Simulation summary

We ran DFT-PBEsol on ZrCo$_{3}$Si$_{2}$ (P6/mmm) and found that its stiffness matrix element C33 is 450.4 GPa, its stiffness matrix element C44 is 127.5 GPa, its ν$_{VRH}$ is 0.239, its longitudinal sound velocity v$_{l}$ (polycrystalline) is 7.503 km s⁻¹, its transverse wave speed c$_{T}$ in a polycrystalline solid is 4.396 km s⁻¹ and its θ$_{D}$^el is 625.8 K. When TiPdP (P-62m) is calculated with DFT-PBEsol, the stiffness matrix element C33 is 267.4 GPa, the stiffness matrix element C44 is 101.4 GPa, the ν$_{VRH}$ is 0.303, the longitudinal sound velocity v$_{l}$ (polycrystalline) is 6.425 km s⁻¹, the transverse wave speed c$_{T}$ in a polycrystalline solid is 3.416 km s⁻¹ and the θ$_{D}$^el is 471.2 K. We ran rVV10 on Zr$_{3}$SnSe$_{8}$ (R-3m) and found that its stiffness matrix element C33 is 37.52 GPa, its stiffness matrix element C44 is 3.52 GPa, its max. Γ phonon freq. (computed cell) is 229.9 cm⁻¹, its energy relative to the composition-weighted average of SnSe$_{2}$ and ZrSe$_{2}$ in their R-3m forms is 36.35 meV/atom and its ν$_{VRH}$ is 0.341. When SrNi$_{2}$Al$_{3}$ (P6/mmm) is calculated with DFT-PBEsol, the stiffness matrix element C33 is 150.8 GPa, the stiffness matrix element C44 is 61.81 GPa, the ν$_{VRH}$ is 0.283, the longitudinal sound velocity v$_{l}$ (polycrystalline) is 5.778 km s⁻¹, the transverse wave speed c$_{T}$ in a polycrystalline solid is 3.177 km s⁻¹ and the θ$_{D}$^el is 411.2 K. We ran DFT-PBEsol on Ta5WCN5 (P3m1) and found that its stiffness matrix element C33 is 825.9 GPa, its stiffness matrix element C44 is 216.9 GPa, its ν$_{VRH}$ is 0.231, its longitudinal sound velocity v$_{l}$ (polycrystalline) is 6.637 km s⁻¹, its transverse wave speed c$_{T}$ in a polycrystalline solid is 3.927 km s⁻¹ and its θ$_{D}$^el is 589.1 K. When Pt$_{4}$Pd$_{6}$LiZn (I4/mmm) is calculated with DFT-PBEsol, the stiffness matrix element C33 is 221.1 GPa, the stiffness matrix element C44 is 92.72 GPa, the ν$_{VRH}$ is 0.353, the longitudinal sound velocity v$_{l}$ (polycrystalline) is 4.405 km s⁻¹, the transverse wave speed c$_{T}$ in a polycrystalline solid is 2.099 km s⁻¹ and the θ$_{D}$^el is 290.1 K. When Li2LaInO4 (I-42m) is calculated with DFT-PBEsol, the stiffness matrix element C33 is 97.79 GPa, the stiffness matrix element C44 is 25.15 GPa, the ν$_{VRH}$ is 0.342, the longitudinal sound velocity v$_{l}$ (polycrystalline) is 4.955 km s⁻¹, the transverse wave speed c$_{T}$ in a polycrystalline solid is 2.428 km s⁻¹ and the θ$_{D}$^el is 351.4 K. We ran DFT-PBEsol on TaNiAs (P-62m) and found that its stiffness matrix element C33 is 253.2 GPa, its stiffness matrix element C44 is 88.12 GPa, its ν$_{VRH}$ is 0.350, its longitudinal sound velocity v$_{l}$ (polycrystalline) is 4.959 km s⁻¹, its transverse wave speed c$_{T}$ in a polycrystalline solid is 2.383 km s⁻¹ and its θ$_{D}$^el is 331.9 K. We ran DFT-PBEsol on Zr$_{2}$PtH$_{2}$ (I4/mmm) and found that its stiffness matrix element C33 is 232.7 GPa, its stiffness matrix element C44 is 52.48 GPa, its polarization-averaged intraband plasma energy is 5.290 eV, its Drude ħω_p (ab-plane component) is 5.624 eV, its intraband plasma frequency ω$_{p}$ (E ∥ c) is 4.549 eV and its directionally averaged resistivity–mean free path product is 8.311 10⁻¹⁶ Ω m². We ran DFT-PBEsol on Ta4Au (I4/m) and found that its stiffness matrix element C33 is 267.0 GPa, its stiffness matrix element C44 is 80.98 GPa, its ν$_{VRH}$ is 0.357, its longitudinal sound velocity v$_{l}$ (polycrystalline) is 4.132 km s⁻¹, its transverse wave speed c$_{T}$ in a polycrystalline solid is 1.946 km s⁻¹ and its θ$_{D}$^el is 251.1 K. When Y$_{2}$MoO$_{2}$ (I4/mmm) is calculated with DFT-PBEsol (remark: not the ground state), the stiffness matrix element C33 is 97.62 GPa, the stiffness matrix element C44 is 29.55 GPa, the maximum local spin moment is 3.232 μ_B, the ν$_{VRH}$ is 0.306, the longitudinal sound velocity v$_{l}$ (polycrystalline) is 4.846 km s⁻¹ and the transverse wave speed c$_{T}$ in a polycrystalline solid is 2.561 km s⁻¹. When Ta$_{2}$WMoSe$_{8}$ (P3m1) is calculated with rVV10, the stiffness matrix element C33 is 57.44 GPa, the stiffness matrix element C44 is 9.81 GPa and the ν$_{VRH}$ is 0.273. We ran DFT-HSE06 on Ag$_{2}$Ni$_{3}$Zn (P4/mmm) (remark: doubtful: it relaxed to a cell whose proportions differ from the given one's by over 8%) and found that its stiffness matrix element C33 is 152.3 GPa, its stiffness matrix element C44 is 94.95 GPa, its ν$_{VRH}$ is 0.343, its longitudinal sound velocity v$_{l}$ (polycrystalline) is 4.576 km s⁻¹, its transverse wave speed c$_{T}$ in a polycrystalline solid is 2.238 km s⁻¹ and its θ$_{D}$^el is 316.5 K. When BaMgBiF (P4/nmm) is calculated with DFT-r2SCAN, the stiffness matrix element C33 is 47.32 GPa, the stiffness matrix element C44 is 28.73 GPa, the ν$_{VRH}$ is 0.248, the longitudinal sound velocity v$_{l}$ (polycrystalline) is 3.464 km s⁻¹, the transverse wave speed c$_{T}$ in a polycrystalline solid is 2.006 km s⁻¹ and the θ$_{D}$^el is 221.5 K. When Sr3Sc4O9 (R3) is calculated with DFT-PBEsol, the stiffness matrix element C33 is 254.5 GPa, the stiffness matrix element C44 is 42.28 GPa, the ν$_{VRH}$ is 0.300, the longitudinal sound velocity v$_{l}$ (polycrystalline) is 6.872 km s⁻¹, the transverse wave speed c$_{T}$ in a polycrystalline solid is 3.675 km s⁻¹ and the θ$_{D}$^el is 513.5 K. When Mg$_{2}$Y$_{2}$LuIn (P-3m1) is calculated with DFT-PBEsol, the stiffness matrix element C33 is 122.0 GPa, the stiffness matrix element C44 is 27.37 GPa, the max. Γ phonon freq. (computed cell) is 238.3 cm⁻¹, the energy relative to the composition-weighted average of Mg$_{2}$Y$_{3}$In and Mg$_{2}$Lu$_{3}$In in their P-3m1 forms is -4.677 meV/atom, the ν$_{VRH}$ is 0.254 and the longitudinal sound velocity v$_{l}$ (polycrystalline) is 4.093 km s⁻¹. When ordered Hf$_{1.5}$Zr$_{0.5}$Pd (P4mm) is calculated with DFT-PBEsol, the stiffness matrix element C33 is 172.7 GPa, the stiffness matrix element C44 is 77.63 GPa, the polarization-averaged intraband plasma energy is 4.467 eV, the Drude ħω_p (ab-plane component) is 4.685 eV, the intraband plasma frequency ω$_{p}$ (E ∥ c) is 3.994 eV and the directionally averaged resistivity–mean free path product is 12.80 10⁻¹⁶ Ω m². We ran DFT-PBEsol on HfZrTi$_{2}$As$_{2}$ (I4mm) and found that its stiffness matrix element C33 is 283.3 GPa, its stiffness matrix element C44 is 72.87 GPa, its ν$_{VRH}$ is 0.280, its longitudinal sound velocity v$_{l}$ (polycrystalline) is 5.524 km s⁻¹, its transverse wave speed c$_{T}$ in a polycrystalline solid is 3.054 km s⁻¹ and its θ$_{D}$^el is 393.9 K. We ran DFT-PBEsol on Y3PtZn2 (P-3m1) and found that its stiffness matrix element C33 is 143.8 GPa, its stiffness matrix element C44 is 34.27 GPa, its polarization-averaged intraband plasma energy is 3.623 eV, its Drude ħω_p (ab-plane component) is 3.841 eV, its intraband plasma frequency ω$_{p}$ (E ∥ c) is 3.143 eV and its directionally averaged resistivity–mean free path product is 17.44 10⁻¹⁶ Ω m². When Mg$_{2}$Zr$_{2}$Hg (I4/mmm) is calculated with HSE12, the stiffness matrix element C33 is 82.81 GPa, the stiffness matrix element C44 is 66.87 GPa and the ν$_{VRH}$ is 0.321. When NbNi2Si2 (P4/mbm) is calculated with DFT-PBEsol, the stiffness matrix element C33 is 338.4 GPa, the stiffness matrix element C44 is 61.89 GPa, the ν$_{VRH}$ is 0.309, the longitudinal sound velocity v$_{l}$ (polycrystalline) is 6.749 km s⁻¹, the transverse wave speed c$_{T}$ in a polycrystalline solid is 3.547 km s⁻¹ and the θ$_{D}$^el is 512.3 K. We ran DFT-PBEsol on Nb5C2N3 (P-6m2) and found that its stiffness matrix element C33 is 809.5 GPa, its stiffness matrix element C44 is 159.1 GPa, its ν$_{VRH}$ is 0.250, its longitudinal sound velocity v$_{l}$ (polycrystalline) is 8.377 km s⁻¹, its transverse wave speed c$_{T}$ in a polycrystalline solid is 4.838 km s⁻¹ and its θ$_{D}$^el is 721.4 K. When KGeO6I (P312) is calculated with DFT-PBEsol, the stiffness matrix element C33 is 52.01 GPa, the stiffness matrix element C44 is 15.81 GPa, the ν$_{VRH}$ is 0.280, the longitudinal sound velocity v$_{l}$ (polycrystalline) is 4.902 km s⁻¹, the transverse wave speed c$_{T}$ in a polycrystalline solid is 2.710 km s⁻¹ and the θ$_{D}$^el is 366.3 K. When low cristobalite (silicon dioxide) is calculated with DFT-r2SCAN, the stiffness matrix element C33 is 45.73 GPa, the stiffness matrix element C44 is 75.96 GPa, the ν$_{VRH}$ is -0.244, the longitudinal sound velocity v$_{l}$ (polycrystalline) is 5.527 km s⁻¹, the transverse wave speed c$_{T}$ in a polycrystalline solid is 4.274 km s⁻¹ and the θ$_{D}$^el is 558.8 K. Experimentally, it has a C33 of 42.4 GPa (single crystal, Brillouin scattering), a C44 of 67.2 GPa (single crystal, Brillouin scattering), a Poisson's ratio of -0.166 (low cristobalite) and a Debye temperature of 475 K (α-cristobalite, calorimetric, low-temperature limit, approximate). Experimentally, SiO2 (amorphous) has a transverse speed of sound of 3.76 km/s. Experimentally, SiO2 (amorphous, fused quartz) has a longitudinal speed of sound of 5.96 km/s.